Q: What does SCAN give for MoSi2-type Hf2Cu?
A: The volume is 18 Å³ per atom.
In the lab, it shows a volume of 18.64 Å³/atom (diffraction).